Calculated properties

| Compound | Symmetry | Case | Theory | Remark | Result | experimental value |
|---|---|---|---|---|---|---|
| Gd₃Co₂Zn | P4/mmm | - | PET-OMat-S (machine-learned potential) | without LO-TO splitting | maximum zone-center phonon frequency (no LO-TO splitting) 140 cm-1 | - |
| WNi₂ | I4/mmm | - | PET-OMat-S (machine-learned potential) | doubtful: the cell is unstable against strain in DFT | C11 225.6 GPa; C12 304.9 GPa; C13 191.2 GPa; C33 414.7 GPa; C44 119.3 GPa | - |
| B₃AlN₂As₂ | Pm | - | DFT-PBEsol | without LO-TO splitting | maximum zone-center phonon frequency (no LO-TO splitting) 907 cm-1 | - |
| Co₂NiCuAl₄ | Pmm2 | - | DFT-r2SCAN | - | heat of formation -0.50 eV per atom | - |
| rock-salt InP | Fm-3m | - | rev-vdW-DF2 | - | electronic density of states near the Fermi level (within about 0.2 eV) 0.563 states/eV per atom; mean Fermi speed 7.285 10⁵ m/s | - |
| CdAl₄Sb₄Te | R3m | - | PET-OMAD-S (machine-learned potential) | - | heat of formation -0.16 eV per atom | - |
| Mg₂InBi₅ | I4/mmm | - | DFT-r2SCAN | doubtful: it relaxed to a cell whose proportions differ from the given one's by over 8% | softest optical mode frequency at q = 0 (negative if unstable) -56.80 cm-1 | - |
| TiSnO₄ | I4̄m2 | - | DFT-r2SCAN | - | theoretical energy band gap 2.78 eV | - |
| MgZn₆S₆Se | R3m | at a pressure of 0.5 GPa | PET-OMat-S (machine-learned potential) | - | mean atomic volume 20.9 Å^3/atom | - |
| Fe3Si2 | R-3m | - | DFT-HSE06 | - | net magnetic moment μ 1.40 μ_B/atom | - |
| MnFe₅CoGe | P2/m | - | DFT-HSE06 | - | electronic density of states near the Fermi level (within about 0.4 eV) 0.383 states/eV per atom; spin polarization ratio near the Fermi energy -40.90 %; maximum site-projected spin moment 3.602 μ_B | - |
| CoAu₃ | Pm3̄m | in the unit cell of CoPt₃ | DFT-HSE06 | doubtful: the run may have ended in a false, metastable or unconverged electronic or spin state | electronic density of states near the Fermi level (within about 0.2 eV) 0.508 states/eV per atom; spin polarization ratio near the Fermi energy -53.36 %; arithmetic mean of the Voigt and Reuss shear moduli 1.14 GPa; Young's modulus E in the Hill approximation 3.43 GPa; C11 272.5 GPa; C12 269.9 GPa | - |
| Ag₃CuS₂ | I4₁/a | - | SevenNet-0 (machine-learned potential) | - | mean atomic volume 20.4 Å^3/atom | Ag3CuS2 (I41/amd): volume 18.41 Å³/atom (diffraction) |
| NbZr2Se3Te2S | Cm | - | OFR2 | - | electronic density of states near the Fermi level (within about 0.2 eV) 0.424 states/eV per atom | - |
| Ti₂NbMoS₈ | Pmm2 | - | r2SCAN+rVV10 | - | reflectance R at λ = 589 nm 31.05 %; refractive index at 589 nm 3.363; refractive index at 193 nm 1.495; k at 193 nm 2.200 | - |
| CaTiAs₂O₈ | C2/m | - | DFT-r2SCAN | - | median optical transition energy 8.210 eV | - |
| Cu₂TeI₆ | R3̄ | - | DFT (LDA) | - | heat of formation -0.43 eV per atom | - |
| C₂F₄ | P2₁/c | at a pressure of 2 GPa | HSE06+D3 | - | cell parameter a 4.332 Å; lattice constant b 5.875 Å; lattice parameter c 6.094 Å; volumetric mass density 2.436 g/cm^3; mean NN distance 1.315 Å | - |
| CuBSSe | Cc | at a pressure of 16 GPa | DFT-r2SCAN | - | harmonic average of the effective mass of holes over crystal directions 0.348 mₑ | - |
| LaCuIn | P6₃/mmc | - | PET-MAD-S 1.6 (machine-learned potential) | without LO-TO splitting | maximum zone-center phonon frequency (no LO-TO splitting) 172 cm-1 | - |
| Hf2Pb2C | R-3m | - | PET-MAD-S 1.6 (machine-learned potential) | - | heat of formation -0.50 eV per atom | - |
| Ni₇Ga | I4/mmm | in the unit cell of Fe₇Ga | DFT-PBEsol | - | net magnetic moment μ 0.28 μ_B/atom | - |
| MoAu5 | P2/m | +1.6% biaxial strain in the (001) plane | PBEsol+DMFT | - | largest paramagnetic-state d-shell local moment at long times 2.019 μ_B; instantaneous d-shell moment (maximum over sites) 2.653 μ_B | - |
| CaLaPd₂Si₄ | Amm2 | - | DFT-PBEsol | - | heat of formation -0.80 eV per atom | - |